Simulation summary

We ran PBEsol on Al3FeCo2Ni2 (I4mm) (+1.6% uniaxial strain along [100]) and found that its c-axis length is 11.06 Å, its density is 6.708 g cm⁻³, its avg. NN distance r_NN is 2.435 Å, its shortest Co–X distance (X in the first shell) is 2.412 Å, its distance from Co to its farthest first-shell neighbor is 2.886 Å and its strain averaged over the two transverse directions is -0.401 %. Experiment gives unstrained Rb0.5K0.5Cl (alloy, rock salt, Fm-3m) a density of 2.434 g/cm³ (300 K, X-ray density). When ordered Rb0.5K0.5Cl (P4/mmm) (+0.5% uniaxial strain along [100]) is calculated with PBE, the c-axis length is 6.552 Å, the density is 2.300 g cm⁻³, the avg. NN distance r_NN is 3.276 Å, the shortest K–X distance (X in the first shell) is 3.276 Å, the distance from K to its farthest first-shell neighbor is 3.282 Å and the strain averaged over the two transverse directions is -0.152 %. We ran PBEsol on NiCu5Al2 (R-3m) (-3% biaxial strain in the (11-20) plane) and found that its c-axis length is 19.32 Å, its density is 7.862 g cm⁻³, its avg. NN distance r_NN is 2.396 Å, its shortest Ni–X distance (X in the first shell) is 2.415 Å, its distance from Ni to its farthest first-shell neighbor is 2.498 Å and its strain perpendicular to the (11-20) plane is 2.091 %. We ran PBEsol on In3AsSb2 (I-4m2) (+1.5% biaxial strain in the (100) plane) and found that its c-axis length is 19.35 Å, its density is 5.544 g cm⁻³, its avg. NN distance r_NN is 2.757 Å, its shortest As–X distance (X in the first shell) is 2.691 Å, its distance from As to its farthest first-shell neighbor is 2.712 Å and its strain perpendicular to the (100) plane is -1.036 %. When ordered ZnSe0.5Te0.5 (P3m1) (+2% biaxial strain in the (10-10) plane) is calculated with PBE, the c-axis length is 7.053 Å, the density is 5.142 g cm⁻³, the avg. NN distance r_NN is 2.554 Å, the shortest Te–X distance (X in the first shell) is 2.636 Å, the distance from Te to its farthest first-shell neighbor is 2.716 Å and the strain perpendicular to the (10-10) plane is -1.432 %. In the lab, unstrained LuOs3B2 (P6/mmm) shows a = 5.461, c = 3.07 Å (polycrystal, powder XRD). We ran r2SCAN on LuOs3B2 (P6/mmm) (+0.8% biaxial strain in the (10-10) plane) and found that its c-axis length is 3.035 Å, its density is 16.07 g cm⁻³, its avg. NN distance r_NN is 2.335 Å, its shortest B–X distance (X in the first shell) is 2.194 Å, its distance from B to its farthest first-shell neighbor is 2.195 Å and its strain perpendicular to the (10-10) plane is -0.727 %. We ran PBE on Sc5N4P (R-3m) (+4.5% biaxial strain in the (11-20) plane) and found that its c-axis length is 43.68 Å, its density is 3.835 g cm⁻³, its avg. NN distance r_NN is 2.281 Å, its shortest P–X distance (X in the first shell) is 2.739 Å, its distance from P to its farthest first-shell neighbor is 2.766 Å and its strain perpendicular to the (11-20) plane is -2.572 %. When CoNiSi4 (R-3m) (-1% uniaxial strain along [11-20]) is calculated with PBEsol, the c-axis length is 37.14 Å, the density is 5.046 g cm⁻³, the avg. NN distance r_NN is 2.278 Å, the shortest Si–X distance (X in the first shell) is 2.248 Å, the distance from Si to its farthest first-shell neighbor is 2.676 Å and the strain averaged over the two transverse directions is 0.305 %.